Task: estimate the r2SCAN meta-GGA result for Y4RuGa12 in #229.
Answer: computed energy band gap 0.00 eV

Task: estimate the HSE06 hybrid DFT result for BaPtH6 in R-3m.
Answer: computed energy band gap 3.92 eV

Q: What does HSE06+D3 give for Cu2CdSnSe3S in Cm?
A: The computed energy band gap is 0.91 eV.

Task: estimate the HSE06 hybrid DFT result for Ba3(AsO4)2 in R-3m.
Answer: computed energy band gap 6.28 eV

Q: What does r2SCAN meta-GGA give for Sc2RuAu in #225?
A: The computed energy band gap is 0.00 eV.

When MgMoO4 (C2/m) is measured, the band gap is 4.97 eV (single crystal, optical absorption edge).
Q: What does HSE06 hybrid DFT give for wolframite-type magnesium molybdate?
A: The computed energy band gap is 3.95 eV.

Q: What does r2SCAN meta-GGA give for Hf2Al3 in #43?
A: The computed energy band gap is 0.00 eV.

Task: estimate the r2SCAN+U result for In2V2O7 in #227.
Answer: computed energy band gap 0.62 eV

When PbO2 (β, P42/mnm) is measured, the optical gap is 1.7 eV.
Q: What does r2SCAN meta-GGA give for PbO2 (lead(IV) oxide) in #122?
A: The computed energy band gap is 0.93 eV.

Q: What does GW (G₀W₀@HSE06) give for InSbS3 in #11?
A: The computed energy band gap is 1.54 eV.

Measurements on PbBi2Te4 (R-3m) find a band gap of 0.23 eV (an indirect gap, at 17 K, by angle-resolved photoemission, on a single crystal).
Q: What does HSE06 with spin-orbit coupling give for rucklidgeite (PbBi2Te4)?
A: The computed energy band gap is 0.16 eV.

Q: What does HSE06 hybrid DFT give for PbTi2O6 in #12?
A: The computed energy band gap is 2.37 eV.

Q: What does r2SCAN meta-GGA give for HfTiZnN in #63?
A: The computed energy band gap is 0.00 eV.

Task: estimate the r2SCAN meta-GGA result for FeTa2O6 in P42/mnm.
Answer: computed energy band gap 0.86 eV

Q: What does r2SCAN meta-GGA give for LaIn2Br5 in #62?
A: The computed energy band gap is 2.48 eV.

Q: What does G0W0 with spin-orbit coupling give for SrZr(PO4)2 in #2?
A: The computed energy band gap is 7.46 eV.